Computed values

When orthorhombic O6 Pb1 Sr1 Ti2 (space group Pmc2$_1$) is calculated with DFT (r2SCAN), the cell volume per atom is 12.3 Å³/atom.
We ran DFT (r2SCAN) on ZnAl2S4 (space group Fd-3m) and found that its magnetic moment is 0.00 μB/atom.
When trigonal Cr1 Li1 Te2 (space group P-3m1) is calculated with r2SCAN+rVV10, the electron DOS mass is 4.09 m₀, the electron effective mass in the lightest direction is 0.75 m₀, the electron effective mass in the heaviest direction is 4.30 m₀, the vertical energy gap from the conduction band edge to the next band up is 0.59 eV, the density of states effective mass of holes m$_{dh}$ is 2.13 m₀ and the smallest principal effective mass of holes is 0.27 m₀.
We ran DFT (r2SCAN) on orthorhombic N3 P1 Ti1 (space group Pmc2$_1$) and found that its pressure derivative of the highest zone-centre vibrational frequency is 5.21 cm⁻¹ per GPa, its Gruneisen parameter of the highest-frequency Gamma-point phonon is 0.21, its pressure derivative of the highest Raman-active phonon frequency is 5.21 cm⁻¹ per GPa, its hydrostatic bulk modulus is 47 GPa and its maximum phonon frequency ω$_{max}$ at the Gamma point (no NAC) is 1186 cm^-1.
We ran r2SCAN+rVV10 on orthorhombic I1 Lu1 Te1 (space group Cmcm) and found that its density is 6.16 g cm⁻³, its energy above the lowest-energy combination of other phases is 27 meV/atom and its cohesive energy E$_c$ is 4.37 eV/atom.
When trigonal Mg1 N2 Zn2 (space group P-3m1) (temperature: 300, grain: 50) is calculated with Boltzmann equation in PET-MAD (on a structure that the potential relaxed and DFT didn't), the average phonon thermal conductivity at 300 K from Boltzmann transport with an ML potential is 6.40 W m⁻¹ K⁻¹, the lattice thermal conductivity along the most conductive direction at 300 K from the Boltzmann transport equation with a machine-learned potential is 6.60 W m⁻¹ K⁻¹, the phonon thermal conductivity κ$_{ph}$ in the direction where it is lowest, from the Boltzmann equation with an ML potential at 300 K is 6.20 W m⁻¹ K⁻¹, the κ$_L$,max/κ$_L$,min at 300 K (MLIP, BTE) is 1.06, the direction-averaged LTC in the isotopically pure limit at 300 K (MLP-based phonon BTE) is 6.50 W m⁻¹ K⁻¹ and the average phonon linewidth-to-frequency ratio at 300 K from the Boltzmann transport equation with a machine-learned interatomic potential is 3.9 %.
We ran DFT (r2SCAN) on monoclinic lithium aluminium sulfate (space group C2/m) and found that its clamped-ion dielectric permittivity ε(∞) is 2.51, its frequency of the softest optical mode at the Brillouin-zone center is 65 cm^-1, its wavenumber of the highest vibrational mode at the Brillouin zone center with TO–LO splitting is 1351 cm^-1 and its lowest IR-active phonon frequency is 65 cm^-1.
When trigonal B2 S1 Se3 W1 (space group P3m1) is calculated with rev-vdW-DF2, the cell volume per atom is 17.6 Å³/atom.
We ran a calculation of effective masses (r2SCAN on HSE06's structure, without spin-orbit coupling) on PbTeO3 (space group R3m) and found that its averaged hole mass from the r2SCAN meta-GGA is 0.47 m₀, its electron DOS mass is 0.38 m₀, its electron effective mass in the lightest direction is 0.36 m₀, its electron effective mass in the heaviest direction is 0.46 m₀, its vertical energy gap from the conduction band edge to the next band up is 0.41 eV and its density of states effective mass of holes m$_{dh}$ is 0.47 m₀.
We ran DFT (r2SCAN) on hexagonal B5 Nb3 (space group P-62m) and found that its heat of formation is -0.75 eV/atom.
In the lab, Na2ZrCl6 (P-3m1) shows a formation enthalpy of -1835 kJ/mol (298 K). When Na2ZrCl6 (space group P21/c) is calculated with r2SCAN+rVV10, the heat of formation is -2.19 eV/atom.
We ran DFT-PBEsol on tetragonal In1 Sr2 (space group I4/mmm) and found that its density is 4.15 g cm⁻³ and its electronic density of states at the Fermi level N(E$_F$) is 0.83 per eV per atom.
Measurements on SnS2 (P-3m1) find a smallest direct gap of 2.88 eV (optical measurement). We ran hybrid DFT (HSE06) on tetragonal stannic sulfide (space group I-42d) and found that its calculated E$_g$ (direct) is 2.79 eV.
When hexagonal I6 O1 Sr4 (space group P6$_3$mc) is calculated with r2SCAN+rVV10, the pressure derivative of the average refractive index (dn/dP) is 23.25 10⁻³ per GPa, the maximum stress-optic coefficient is 5.32 per TPa, the maximum acousto-optic figure of merit M$_2$ for longitudinal waves is 16.1 10⁻¹⁵ s³/kg and the highest value of the Brillouin figure n⁷p²/(ρv) is 248.3 10⁻⁹ m² s/kg.
We ran r2SCAN+rVV10 on cubic In1 Pb6 Sc1 (space group Fm-3m) and found that its magnetic moment is 0.00 μB/atom.
When cubic Au1 Se1 Sn1 (space group P2$_1$3) is calculated with DFT (r2SCAN), the cell volume per atom is 23.7 Å³/atom.
When rhombohedral La1 O2 Rb1 (space group R-3m) (temperature: 300) is calculated with Boltzmann equation in PET-MAD, on a structure that the potential relaxed and DFT didn't, the average phonon thermal conductivity at 300 K from Boltzmann transport with an ML potential is 3.44 W m⁻¹ K⁻¹, the lattice thermal conductivity along the most conductive direction at 300 K from the Boltzmann transport equation with a machine-learned potential is 4.34 W m⁻¹ K⁻¹, the phonon thermal conductivity κ$_{ph}$ in the direction where it is lowest, from the Boltzmann equation with an ML potential at 300 K is 1.66 W m⁻¹ K⁻¹, the κ$_L$,max/κ$_L$,min at 300 K (MLIP, BTE) is 2.62, the direction-averaged LTC in the isotopically pure limit at 300 K (MLP-based phonon BTE) is 3.45 W m⁻¹ K⁻¹ and the average phonon linewidth-to-frequency ratio at 300 K from the Boltzmann transport equation with a machine-learned interatomic potential is 3.8 %.
When hexagonal ordered NaZnAs$_{0.5}$P$_{0.5}$ (space group P-6m2) is calculated with r2SCAN+rVV10 with independent particles and HSE06's gap, the IPA optical dielectric constant is 8.38, the polarization anisotropy of the absorption onset is 1.19 eV, the theoretical maximum solar cell efficiency for a film 500 nm thick is 27.3 % and the α at λ = 589 nm is 3.72 per μm.
We ran hybrid DFT (HSE06) on trigonal As2 Mn3 (space group P-3m1) and found that its calculated electronic band gap is 0.55 eV.
We ran DFT-PBEsol on hexagonal B2 La1 Pd7 (space group P-6m2) and found that its density is 8.41 g cm⁻³ and its electronic density of states at the Fermi level N(E$_F$) is 0.43 per eV per atom.
When CsCl-type ThBi is calculated with DFT (r2SCAN), the site magnetic moment (max.) is 0.40 Bohr magnetons, the spontaneous magnetization is 0.15 T and the Fermi-level spin polarization magnitude is 3 %.
We ran r2SCAN, at 0 K, by one route on rhombohedral F3 Li1 Pb1 (space group R3c) and found that its spontaneous electric polarisation (P$_s$) is 42.6 μC/cm².
When orthorhombic I1 O5 Ta1 (space group Pma2) is calculated with DFT (r2SCAN), the cell volume per atom is 14.4 Å³/atom.
We ran DFT (r2SCAN) on cubic Cu2 P1 (space group Fm-3m) and found that its magnetic moment is 0.00 μB/atom.
We ran DFT (r2SCAN) on Lu2TaMoC4 (space group R-3m) and found that its density is 11.54 g cm⁻³, its energy above the lowest-energy combination of other phases is 44 meV/atom, its cohesive energy E$_c$ is 7.14 eV/atom and its electronic density of states at the Fermi level N(E$_F$) is 0.35 per eV per atom.
We ran DFT-PBE on Ga4Al6Sn (space group I4/mmm) and found that its heat of formation is 0.04 eV/atom.
We ran DFT (r2SCAN) on tetragonal Cu6 Se8 Ta1 V1 (space group P-4m2) and found that its calculated E$_g$ (direct) is 1.27 eV.
When orthorhombic cadmium dibromide (space group Cmcm) is calculated with the Wannier-Mott model (on r2SCAN's masses and permittivity), the exciton Bohr radius (Wannier-Mott model) is 8.6 Å and the Wannier-Mott exciton binding energy is 0.227 eV.
When orthorhombic Li1 N2 Ni1 Sr2 (space group Pmmm) is calculated with DFT-PBEsol, the intrinsic (phonon-limited) resistivity along the easy transport direction at 300 K is 1.55 micro-ohm cm, the ratio of the resistivity along the least conductive direction to that along the most conductive is 83.42, the phonon contribution to the electrical resistivity at 77 K (Ziman formula) is 0.42 micro-ohm cm, the phonon-limited TCR at 300 K is 0.46 % per K, the Drude scattering time τ at 300 K is 119.3 fs and the Drude plasma frequency ω$_p$ from PBEsol is 3.01 eV.
We ran phonons alone in PBEsol, at 300 K on hexagonal B2 Ir3 Sr1 (space group P6/mmm) and found that its electron mean free path at 300 K is 20.3 nm.
We ran hybrid DFT (HSE06) on CsZnAs (space group P63/mmc) and found that its calculated E$_g$ (direct) is 1.15 eV.
We ran DFT (r2SCAN) on monoclinic Li1 N3 Ti2 (space group C2/m) and found that its cell volume per atom is 9.3 Å³/atom.